Computed values

At the r²SCAN+rVV10 level, the (010) face of AgGaSeS (space group Cc) shows an ionization energy of 6.03 eV.

According to RPBE, the (101) surface of La4Zn3Bi8 (space group I-42m) (remark: on (101), next to La and Zn) has a barrier to splitting gaseous H2 in RPBE of 0.801 eV and a transition-state energy for splitting H2 in RPBE of 0.80 eV.

At the r2SCAN level, the (-111) face of W₁₁Al₄ (space group P-1) shows a work function of 4.40 eV.

According to r2SCAN, SrMg₂Cu₉ (space group P6₃/mmc) has a net magnetic moment of 0.00 μB/atom.

According to r2SCAN, Zr₁₀Ga₃Sb₃ (space group P-62m) has a net magnetic moment of 0.00 μB/atom.

At the the study of a defect (r²SCAN+rVV10, along one configuration coordinate) level, Pt on Cu's site in Cu3Ga3Te4Se2 (space group C2) shows a width of the defect's emission band at half its height, at 300 K of 0.14 eV.

According to r²SCAN+rVV10, Se₂O₅ (space group P2₁/c) has a formation energy of -0.57 eV/atom. In the lab, it shows a formation enthalpy of -97.6 kcal/mol (298 K).

At the r2SCAN level, the (111) face of Zn₁₆Be₁₆Te₃₁Se (space group Imm2) shows a surface energy of 0.35 J/m2.

According to r²SCAN+rVV10, the (130) face of monoclinic ZnSiO₃ pyroxene has a surface energy of 1.20 J/m2.

According to r2SCAN, GeF₂ (space group P2₁2₁2₁) has a volume of 16.3 Å³/atom. Experimentally, it has a volume of 16.73 Å³/atom (diffraction).

According to the study of doping limits (r²SCAN, against HSE06's band edges), Sr₂Zn₃O₅ (space group Immm) has a n-type doping limit below the conduction-band bottom of -0.36 eV and a p-type doping limit above the valence-band top of 0.38 eV.

According to r2SCAN, the (103) surface of Y2Ru5Ga9 (space group I4/mmm) has a surface energy of 1.57 J/m2.